First-principles data

Compound & Space group & Case & Theory & Remark & Result & experimental value \\
\hline
ordered HgS$_{0.5}$Te$_{0.5}$ & P3m1 & - & PET-OMat-S (machine-learned potential) & without LO-TO splitting & highest-frequency Γ mode without LO–TO splitting 217 cm⁻¹ & - \\
TaMoO4 & P21/c & - & vdW-DF-cx & - & largest local magnetic moment (spin contribution) 2.244 μB & - \\
Rh2Sn & Pnma & - & r²SCAN & - & volume per atom 15.8 Å^3/atom & volume = 15.94 Å³/atom (diffraction) \\
Zr2CoNiIn & Cmmm & -0.75% biaxial strain in the (001) plane & PBEsol & - & maximum first-shell bond length around zirconium 2.691 Å; strain along the (001) plane normal 0.858 % & - \\